HSE run on rhombohedral BaPd2Sn (R-3m) (remark: without LO-TO splitting) finished: highest zone-center phonon = 180 cm⁻¹
GGA-PBEsol run on trigonal MgZn7SSe7 (P3m1) (remark: without LO-TO splitting) finished: highest zone-center phonon = 335 cm⁻¹
MACE-MPA-0 (machine-learned potential) run on hexagonal Sc5C3N (P63mc), +4.5% [0001]/[1-100] shear strain (remark: without LO-TO splitting) finished: highest zone-center phonon = 574 cm⁻¹
HSE03 run on tetragonal ZrTiPd (P4/nmm) (remark: without LO-TO splitting) finished: highest zone-center phonon = 297 cm⁻¹
GGA-PBEsol run on tetragonal Ti4WZn3 (P4/mmm) (remark: without LO-TO splitting) finished: highest zone-center phonon = 272 cm⁻¹
GGA-PBEsol run on tetragonal Ta3WMo2 (P4/mmm) (remark: without LO-TO splitting) finished: highest zone-center phonon = 233 cm⁻¹
PET-OMAD-S+D3(BJ) (machine-learned potential) run on monoclinic ZrPt2S2Se4 (Cm) (remark: without LO-TO splitting) finished: highest zone-center phonon = 355 cm⁻¹
r²SCAN run on orthorhombic Ca2HgF6 (Immm), -2.4% equibiaxial strain in (001) (remark: without LO-TO splitting) finished: highest zone-center phonon = 395 cm⁻¹
r²SCAN run on cubic BeZn3Te4 (P-43m), +3% equibiaxial strain in (001) (remark: without LO-TO splitting) finished: highest zone-center phonon = 391 cm⁻¹
DFT-LDA run on CuAu-ordered copper indium sulfide (remark: without LO-TO splitting) finished: highest zone-center phonon = 316 cm⁻¹; vs measured: CuInS2 (I-42d): highest zone-centre phonon 328 cm⁻¹ (infrared spectroscopy)
PET-OMAD-S (machine-learned potential) run on Ti6Si2As (P-62m) (remark: without LO-TO splitting) finished: highest zone-center phonon = 390 cm⁻¹
PET-OMat-S (machine-learned potential) run on tetragonal MnFeZn4 (P4/mmm), +1.6% uniaxial deformation along [100] (remark: without LO-TO splitting) finished: highest zone-center phonon = 230 cm⁻¹
GGA-PBEsol run on monoclinic CsKAgSb (P21/m), -1.2% equibiaxial strain in (001) (remark: without LO-TO splitting) finished: highest zone-center phonon = 197 cm⁻¹
SevenNet-0 (machine-learned potential) run on Rh3Pt3Au2Zn4 (I4/mmm) (remark: without LO-TO splitting) finished: highest zone-center phonon = 203 cm⁻¹
HSE run on tetragonal Sc2ZnIn (P4/mmm), +4.5% [100]/[001] shear strain (remark: without LO-TO splitting) finished: highest zone-center phonon = 229 cm⁻¹
vdW-DF2 run on TiSnPtSe6 (P312) (remark: without LO-TO splitting) finished: highest zone-center phonon = 197 cm⁻¹